Computed values

Crystal; Space group; System; Theory; Result; measured
rhombohedral Cs4Nb20S41; No. 160; -; r2SCAN+rVV10; "density 3.69 g/cm3; decomposition energy (negative if stable) 26 meV per atom; cohesive energy 5.37 eV/atom; electronic DOS g(E_F) 0.37 per eV per atom"; -
triclinic TiTaC; No. 2; -; PBEsol; formation energy -0.66 eV/atom; -
α-europium molybdate; -; neutral vacancy on the molybdenum sublattice (V_{Mo}), in the molybdenum-rich limit; r2SCAN+U; defect formation energy 6.98 eV; -
monoclinic Y5Ni2(100) surface; No. 15; non-spin-polarized; r2SCAN; work function 2.87 eV; -
orthorhombic CeCoGe2; No. 63; -; r2SCAN; "largest atom-resolved magnetic moment 0.84 μ_B; magnetisation μ_0M 0.00 T; abs((N_↑ − N_↓)/(N_↑ + N_↓)) at E_F 0.00 %; ferromagnetic stabilization energy relative to the lowest competing magnetic order -16 meV per magnetic atom"; -
triclinic tungsten trioxide; No. 2; -; r2SCAN; magnetization M 0.00 Bohr magnetons per atom; -
tetragonal Tl2Pb4La4Ti5O21; No. 83; -; r2SCAN; magnetization M 0.00 Bohr magnetons per atom; -
CoPt5P; P4/mmm; -; r2SCAN; "largest atom-resolved magnetic moment 2.43 μ_B; magnetisation μ_0M 0.00 T; abs((N_↑ − N_↓)/(N_↑ + N_↓)) at E_F 0.00 %; ferromagnetic stabilization energy relative to the lowest competing magnetic order -20 meV per magnetic atom"; -
orthorhombic barium fluoride; No. 62; -; HSE06; computed E_gap 9.12 eV; BaF2 (Fm-3m): band gap = 10.6 eV (probably a direct gap, at 298 K, by two-photon absorption)
Ni(BF4)F; C2/c; -; r2SCAN+U+rVV10; magnetization M 0.00 Bohr magnetons per atom; -
orthorhombic ZrWMo(121) surface; No. 74; -; PBEsol; surface energy per unit area 3.00 J/m^2; -
triclinic ZrAs2O7 (zirconium pyroarsenate); No. 2; -; r2SCAN; cell volume per atom 16.3 Å³/atom; -
Rb3NaSrCl6; R-3c; -; r2SCAN+rVV10; cell volume per atom 30.8 Å³/atom; -
tetragonal CsGaO2; No. 122; -; HSE06; computed minimum direct band gap 5.05 eV; -
cubic barium stannate; No. 221; -; QSGW with the vertex; "E_g (QSGW with vertex corrections) 3.85 eV; vertex-corrected QSGW direct band gap 4.24 eV"; band gap = 2.99 eV (cubic perovskite, single crystal, 297 K, indirect, optical transmission), smallest direct gap = 3.5 eV (single crystal, onset of direct absorption, approximate, ellipsometry)
Cs2TeCl2F4; P-1; -; r2SCAN; "density 3.58 g/cm3; cohesive energy 3.37 eV/atom"; -
CsCu6; P-3m1; -; r2SCAN+rVV10; magnetization M 0.00 Bohr magnetons per atom; -
NbMnSb; P4/nmm; -; r2SCAN; ferromagnetic stabilization energy relative to the lowest competing magnetic order -90 meV per magnetic atom; -
triclinic Gd16Si7O36(AsO4); No. 1; -; r2SCAN; density 6.82 g/cm3; -
monoclinic Cu2GaAlO4; No. 12; -; r2SCAN; formation energy -1.89 eV/atom; -
orthorhombic La5Zn2O2; No. 46; -; r2SCAN+rVV10; incompressibility 59 GPa; -
monoclinic Al4Si3O12; No. 15; -; r2SCAN; "density 3.64 g/cm3; cohesive energy 6.38 eV/atom"; -
tetragonal Hf2O2SeS; No. 99; -; r2SCAN+rVV10; magnetization M 0.00 Bohr magnetons per atom; -
orthorhombic MgSe (magnesium selenide); No. 36; -; r2SCAN; formation energy -1.40 eV/atom; MgSe (NaCl type (B1), Fm-3m): formation enthalpy = -272 kJ/mol, or -1.41 eV/atom (298 K)